DFT results

PBE0@PBE run on O5Ta2 in Cmmm, no. 65, starting from the P2/m structure finished: theoretical energy gap = 4.63 eV; vs experiment: O5Ta2 (Amm2): band gap = 4.0 eV (powder, diffuse reflectance)
DFT-r2SCAN run on C3NbTaV in Cm, no. 8 finished: near-Fermi-level density of states (DOS, window half-width ≈ 0.4 eV) = 0.418 states/eV per atom, total energy with respect to the C2/m configuration with 67% unlike-atom pairs = 1.238 meV atom⁻¹
MACE-MPA-0 (machine-learned potential) run on ordered Cd0.8Zn0.2O in I4/mmm, no. 139 finished: B_0 = 126 GPa
DFT-PBE run on D022 Al3Hf finished: ΔE_f = -0.39 eV atom⁻¹
DFT (LDA) run on Al2CuRu in Cmmm, no. 65 finished: near-Fermi-level density of states (DOS, window half-width ≈ 0.4 eV) = 0.526 states/eV per atom
HSE06@PBE run on AsBaCaO6Y in F-43m, no. 216 finished: theoretical lowest direct band-gap energy E_dir = 5.168 eV
DFT (LDA) run on orthorhombic CoTe2 finished: total DOS at the Fermi energy = 0.985 states/eV per atom
HSE06@PBE run on TaNbO5 in Pm finished: theoretical lowest direct band-gap energy E_dir = 4.341 eV
DFT-PBE run on AgTl in P4/mmm, no. 123 (remark: doubtful) finished: average v_F = 11.70 10⁵ m/s
HSE06@PBE run on rutile O2Sn in P42/mnm, no. 136, [001] axis strained uniaxially by +2% finished: theoretical lowest direct band-gap energy E_dir = 2.581 eV; vs experiment: unstrained O2Sn (rutile, P42/mnm): band gap = 3.8 eV (powder, UV-vis-NIR diffuse reflectance)
DFT-HSE06 run on In6PAs4Sb in R3 finished: theoretical lowest direct band-gap energy E_dir = 0.295 eV
PET-OMat-S (machine-learned potential) run on NiAs-type PV in P63/mmc, no. 194 finished: cell volume per atom = 13.3 Å^3/atom; vs experiment: volume = 13.62 Å³/atom (diffraction)
DFT-PBEsol run on Al2GaInSb4 in Cm, no. 8, [001] axis strained uniaxially by -0.5% finished: unit-cell parameter a = 14.60 Å, lattice constant b = 4.413 Å, c-axis length = 7.596 Å, ρ_calc = 5.002 g/cm3, average nearest-neighbour interatomic distance = 2.665 Å, shortest In–neighbor distance in the first coordination shell = 2.778 Å
SevenNet-l3i5 (machine-learned potential) run on Cl4MnNa2 in Pbam, no. 55, [001] axis strained uniaxially by -1.5% finished: E_strain = 0.599 meV atom⁻¹, uniaxial stress (+ tensile, − compressive) = -0.559 GPa
MACE-MPA-0+D3(BJ) (machine-learned potential) run on KScSn2O6 in P4/mmm finished: ΔE_f = -2.08 eV atom⁻¹
SevenNet-0 (machine-learned potential) run on rock-salt InN in Fm-3m, at 3 GPa (remark: without LO-TO splitting) finished: highest optical phonon frequency at Γ = 290 cm⁻¹; vs experiment: InN (F-43m): highest zone-centre phonon = 457 cm⁻¹ (film, Raman scattering)
DFT-PBE run on La2SSe2 in P-6m2, +1.2% biaxial strain in the (10-10) plane finished: E_strain = 1.908 meV atom⁻¹, mean biaxial stress (tension positive) = 0.734 GPa
DFT-r2SCAN run on Mo2N6TaW3 in P3m1, no. 156, -0.8% biaxial strain parallel to (0001) finished: cell volume per atom = 10.2 Å^3/atom
DFT-PBEsol run on L12 Fe3Ge finished: near-Fermi-level density of states (DOS, window half-width ≈ 0.2 eV) = 0.751 states/eV per atom, average v_F = 2.438 10⁵ m/s, spin polarization near the Fermi level = -62.52 %, maximum atom-resolved spin moment = 2.100 Bohr magnetons; vs experiment: ordered moment = 2.2 μB (for Fe, magnetization and Mossbauer spectroscopy)
DFT-PBEsol run on Ba3N4O9Si6 in P3, no. 143, ε_biax = +3% in the (0001) plane, all other strains zero (remark: doubtful) finished: harmonic average of the effective mass of holes over crystal directions = 4.066 m_0
PBE+D3(BJ) run on AuSbO2 in P4mm finished: cell volume per atom = 14.6 Å^3/atom
DFT-PBE run on cubic perovskite CsCdF3 in Pm-3m, +1% biaxial strain in the (111) plane finished: cell volume per atom = 19.1 Å^3/atom
DFT-PBE run on Mo6Ta in Fmmm, no. 69, [010] axis strained uniaxially by +3% finished: longest Mo–neighbour distance in the first coordination sphere = 3.258 Å, mean transverse strain ε_trans = -0.873 %
DFT (LDA) run on AgAl2Cu in P-6m2, no. 187 finished: near-Fermi-level density of states (DOS, window half-width ≈ 0.2 eV) = 0.255 states/eV per atom